Q: What does PBE give for Mn₂BS₄ in No. 227?
A: The largest local moment is 1.45 μB and the spontaneous magnetization is 0.36 T.

Q: What does r2SCAN+U give for V₂MnAg₂SrO₈ in No. 15 (remark: the magnetic order is undecided)?
A: The largest local moment is 4.15 μB, the spontaneous magnetization is 0.31 T and the E(lowest non-FM order) − E(FM) is 0.0 meV per magnetic atom.

Task: estimate the r²SCAN result for MgNaPS₄ in No. 82.
Answer: heat of formation -0.96 eV per atom

Task: estimate the r²SCAN result for BaCdZn in Imm2.
Answer: magnetic moment 0.00 μB per atom

Q: What does derived from the RPA on formation and cohesion (on PBEsol's orbitals) give for WC-type NbN?
A: The RPA formation energy per N atom is -2.42 eV.

Task: estimate the DD-r2SCANH with spin-orbit coupling result for Mg₂Ag₂TeO₆ in No. 12.
Answer: theoretical band gap Eg 3.81 eV

Task: estimate the HSE06 result for NaBF₄ in No. 180.
Answer: theoretical band gap Eg 10.11 eV

Q: What does r2SCAN+rVV10 give for Sr3Mn5As4Se2 in Cm?
A: The volume per atom is 24.5 Å³/atom.

Task: estimate the r²SCAN result for Ni₂TiMgSb₂ in No. 122.
Answer: heat of formation -0.62 eV per atom

Task: estimate the G0W0 from r2SCAN result for LiLuTeSe in P-3m1 (start: r²SCAN).
Answer: minimum direct G0W0 band gap (r2SCAN starting point) 2.87 eV and difference between the direct and fundamental band gaps (G0W0 from r2SCAN) 1.09 eV

Task: estimate the r²SCAN result for CuSr₂F₆ in No. 4.
Answer: heat of formation -3.42 eV per atom

Task: estimate the HSEsol result for Ba₃Cs₂GeCl₄ in No. 139.
Answer: magnetic moment 0.00 μB per atom

Q: What does r2SCAN+rVV10 give for Pb3EuS4 in Cmmm (remark: the magnetic order is undecided)?
A: The largest local moment is 6.78 μB, the spontaneous magnetization is 0.39 T, the absolute spin polarisation at the Fermi level is 72 % and the E(lowest non-FM order) − E(FM) is 0.0 meV per magnetic atom.

Task: estimate the r²SCAN result for pyrochlore-type TiPbO₃.
Answer: theoretical band gap Eg 0.00 eV

Task: estimate the HSE06 result for CdCaCs₄O₄ in No. 18.
Answer: theoretical band gap Eg 3.32 eV

Q: What does r²SCAN give for Ni₂ThGe₂ in No. 139?
A: The modulus of rigidity is 49 GPa and the elastic modulus (E) is 133 GPa.

Q: What does r2SCAN+rVV10 give for Be₃CuNa₂P₃ in No. 8?
A: The volume per atom is 14.7 Å³/atom.

Q: What does r²SCAN give for V₃Zr₂Si₄ in No. 14?
A: The magnetic moment is 0.00 μB per atom.

Task: estimate the r2SCAN+D4 result for C₆H₂O₂Cl₂ in No. 14.
Answer: theoretical band gap Eg 1.81 eV

Q: What does r²SCAN give for HoK₃O₃ in No. 12?
A: The volume per atom is 21.2 Å³/atom.

Q: What does PBE give for Mn₂NaF₆ in No. 163?
A: The volume per atom is 12.7 Å³/atom.

Task: estimate the r²SCAN result for TiHf₂B₄ in No. 71.
Answer: D_calc 9.62 g cm⁻³, cohesive energy 6.91 eV per atom and total density of states (TDOS) at EF 0.362 per eV per atom

Task: estimate the HSEsol result for AuLi₂P in No. 63.
Answer: magnetic moment 0.00 μB per atom

Task: estimate the a learned potential, which relaxed it where DFT didn't result for OsKI₆ in No. 148.
Answer: relaxed volume (MLIP only) 34.81 Å³/atom, formation energy after relaxation with a machine-learned potential only -0.297 eV per atom and distance to the convex hull for the structure optimised solely with a machine-learnt potential 129 meV atom⁻¹

Task: estimate the r²SCAN result for AuLuGe in No. 216.
Answer: magnetic moment 0.00 μB per atom

Task: estimate the r²SCAN result for Ni₅Li₂O₇ in No. 12.
Answer: heat of formation -1.36 eV per atom

Task: estimate the r²SCAN result for MnK₂PF in No. 129.
Answer: heat of formation -1.56 eV per atom

Task: estimate the HSE06 result for MgBe2H6 in F222.
Answer: magnetic moment 0.00 μB per atom

Q: What does r²SCAN give for Ga₈Ir₃Lu₃ in No. 71?
A: The heat of formation is -0.69 eV per atom.

Q: What does r²SCAN give for AuTcKH₉ in No. 44?
A: The theoretical band gap Eg is 3.46 eV.

Q: What does r2SCAN+U give for FeCl2 in Cmc21?
A: The volume per atom is 22.9 Å³/atom.
As measured, FeCl2 (R-3m) has a volume of 21.91 Å³/atom (diffraction).

Task: estimate the r2SCAN+U+rVV10 result for Fe₂OBr₄ in No. 12.
Answer: heat of formation -0.77 eV per atom